First-principles data

GGA-PBE run on La2ScInO6 in P21/c (remark: doubtful) finished: hole mass (harmonic mean over directions) = 1.579 m_e
r²SCAN run on Tl₆SiGeF₁₄ in Cmmm, (100) biaxial strain, ε = +2.4% (remark: doubtful) finished: hole mass (harmonic mean over directions) = 1.151 m_e
MACE-MPA-0 (machine-learned potential) run on NbZrO4 in P-4m2, -1% biaxial strain in the (110) plane finished: volume = 11.1 Å³ per atom
CHGNet 0.3.0 (machine-learned potential) run on Ga2PAs in P3m1 finished: volume = 22.1 Å³ per atom
GGA-PBEsol run on gallium (Ga) in Cmce, (001) biaxial strain, ε = -1.2% finished: lowest optical phonon at the zone centre (negative if imaginary) = 81.11 cm⁻¹
PET-OMat-S (machine-learned potential) run on ordered CoGe₀.₅Si₀.₅ in Pmn2₁ finished: formation energy = -0.35 eV per atom
Stillinger-Weber (force field) run on CdHgSSe in P3m1 (remark: without LO-TO splitting) finished: highest zone-center phonon = 344 cm⁻¹
DFT-LDA run on ordered W₀.₅Mo₀.₅Te₂ in P6̄m2 finished: formation energy = -0.22 eV per atom
GGA-PBE run on HfTa3O8 in C2/m finished: formation energy = -2.77 eV per atom
GGA-PBEsol run on BaHgPb intermetallic in C2/m, (001) biaxial strain, ε = +1.5% finished: density of states within about 0.2 eV of the Fermi level = 0.248 states/eV per atom, energy relative to the unstrained cell = 2.927 meV/atom, mean in-plane stress, positive in tension = 1.055 GPa
MACE-MPA-0+D3(BJ) (machine-learned potential) run on ordered Sn₀.₁₂₅Si₀.₈₇₅C in Cm, +1% (001) biaxial strain, out-of-plane dimension fixed finished: energy relative to the unstrained cell = 3.664 meV/atom, mean in-plane stress, positive in tension = 5.232 GPa
GGA-PBEsol run on PbSiGe₂ in P4̄m2 finished: elastic constant C33 = 85.33 GPa, elastic constant C44 = 37.04 GPa
DFT-LDA run on ScAl₂BN₄ in Amm2 finished: calculated smallest direct gap = 0.777 eV
GGA-PBE run on GaAlN2 in Cm finished: hole mass (harmonic mean over directions) = 0.651 m_e
GGA-PBE run on LiCuSi (lithium copper silicide) in P6̄2m finished: density = 3.880 g/cm³, mean distance to the nearest neighbour = 2.471 Å, lattice constant a = 6.082 Å, lattice constant c = 3.950 Å, mean distance from the Li site to its 15 nearest neighbours = 2.900 Å
r²SCAN run on ordered AlAs₀.₅Sb₀.₅ in P3m1, (0001) biaxial strain, ε = -2% finished: energy relative to the unstrained cell = 9.790 meV/atom, mean in-plane stress, positive in tension = -3.095 GPa
GGA-PBEsol run on tin disulfide (SnS₂) in Fd3̄m, [111] axis strained uniaxially by -0.8% finished: volume = 23.0 Å³ per atom
GGA-PBEsol run on Cu₄BiAs₃S₄ in Pm finished: shortest distance from As to its first shell of neighbours = 2.284 Å, longest distance from As to its first shell of neighbours = 2.543 Å
PET-OMat-S (machine-learned potential) run on CuSnZn2O4 in C2/m, +0.75% biaxial strain in the (001) plane finished: volume = 13.5 Å³ per atom
GGA-PBE run on GaBiO₂Te in I4mm, in the unit cell of ScBiO₂Te finished: density of states within about 0.2 eV of the Fermi level = 0.261 states/eV per atom
PET-OMat-S (machine-learned potential) run on Co₂Ni₆Si₃Ge in P3m1 finished: lowest optical phonon at the zone centre (negative if imaginary) = 73.29 cm⁻¹
HSE run on vacancy-ordered double perovskite rubidium hexaiodoplatinate finished: calculated smallest direct gap = 1.223 eV; vs experiment: band gap 1.33 eV (powder)
PW91 run on W2IrPt in Pmm2 finished: density of states within about 0.2 eV of the Fermi level = 0.498 states/eV per atom, mean Fermi velocity = 5.194 10⁵ m/s
r²SCAN+D3(BJ) run on Cd₆Se₅Te in R3, [0001] axis strained uniaxially by +1% finished: hole mass (harmonic mean over directions) = 0.269 m_e